orthorhombic MoP2 (space group Cmc2_1, No. 36) (at 9 GPa) was studied in r²SCAN, where its calculated energy band gap equals 0.0 eV. Experimentally, MoP2 (orthorhombic Cmc21) at ambient pressure has a band gap of 0 eV (metallic, no gap).

CdPb4Se5 (space group I4/mmm) (-1% biaxial strain in the (110) plane) was studied in DD-PBE0, where its calculated energy band gap equals 0.5 eV.

rhombohedral Ru4VSc3 (space group R-3m, No. 166) (+1.5% biaxial strain in the (0001) plane) was studied in r²SCAN, where its calculated energy band gap equals 0.0 eV.

cubic Al2In6O (space group Fm-3m, No. 225) was studied in DFT-LDA, where its calculated energy band gap equals 0.0 eV.